First-principles data

[r2SCAN] AlBa2LiS4 [#11], (001) surface plane, film 15.6 angstroms in thickness: ionisation energy = 4.34 eV
[OFR2] V2MgO6 [#15], (001) surface plane, film 8.1 angstroms in thickness: E_vac − E_CBM = 5.20 eV
[PBEsol] Cu2Al2Rh [#83]: E_form = -0.44 eV per atom
[CAM-B3LYP] wurtz-stannite CdAg2GeS4: median ħω of optical transitions = 9.790 eV
[r2SCAN+D3(BJ)] Zr4HfSe7Te3 [#156]: E_form = -1.41 eV per atom
[r2SCAN+SOC] Pd4Ag [R-3m], (10-11) surface, 9.5 Å film: WF = 4.83 eV
[HSE06] LiCl [P42/mnm], (001) surface, 11.8 Å film: computed minimum direct band gap = 7.059 eV; vs experimental value: bulk LiCl (Fm-3m): band gap 9.4 eV
[r2SCAN] AuIrSr4 [#123], (101) surface plane, film 8.5 angstroms in thickness: WF = 2.53 eV
[HSE06] BiCu2O3 [#14]: E_form = -0.68 eV per atom
[HSE06] RbCs3Br4 [#139], sodium atom occupying a rubidium lattice site, 1 out of 5: computed largest eigenvalue gap in the neighborhood of the Fermi level = 5.266 eV, computed energy of the lowest unoccupied state relative to the highest occupied state = 5.266 eV
[PBEsol] BaLi2SiSSe3 [#8]: E_form = -1.27 eV per atom
[r2SCAN-L] Ti5Ge2Bi [#69]: density of electronic states g(E) within roughly 0.4 eV on either side of the Fermi level = 1.038 states/eV per atom
[LDA] Co2CuFeLa4Ge8 [#8] (remark: doubtful: it includes the strain energy of another functional's geometry): mixing enthalpy with respect to Amm2 La2FeCoGe4 and Amm2 La2CuCoGe4 = -13.42 meV per atom
[r2SCAN+D3(BJ)] YHOSe [P21/m], (010) surface, 9.9 Å film: surface energy σ = 0.86 J m⁻²
[HSE06] Co3LuB2 [#191], yttrium atom occupying a lutetium lattice site, 1 out of 6: substitutional energy = 0.16 eV
[PBEsol+U] ZnSiO3 [#72], arsenic atom occupying a zinc lattice site, 1 out of 8: total spin moment per cell = 1 μB, largest atomic spin magnetic moment = 0.374 μB